At the r²SCAN+rVV10 level, orthorhombic Cd3BeS4 (space group Pmn2_1) shows a calculated band-gap energy of 2.2 eV.

At the HSE06 level, monoclinic Hg2SO4 (mercurous sulfate) (space group P2/c) shows a calculated band-gap energy of 3.2 eV.

At the HSE06 level, orthorhombic Sr2TaO3(BO3) (space group Cmcm) shows a calculated band-gap energy of 5.5 eV.

At the r2SCAN level, hexagonal URhGe (uranium rhodium germanium) (space group P-62m) shows a calculated band-gap energy of 0.0 eV. In experiments on URhGe (Pnma), the band gap is 0 eV (a metal, no gap).

According to HSE06, cubic Ra3SiO5 (space group P-43m) has a calculated band-gap energy of 3.7 eV.

At the HSEsol level, Cs2AgCl4 (space group Cmce) shows a calculated band-gap energy of 1.3 eV.

According to HSE06, Ti3Pt4Sb4 (space group I-42m) has a calculated band-gap energy of 1.4 eV.

At the r2SCAN level, Ba2Be2O(BO3)2 (space group P312) shows a calculated band-gap energy of 4.4 eV.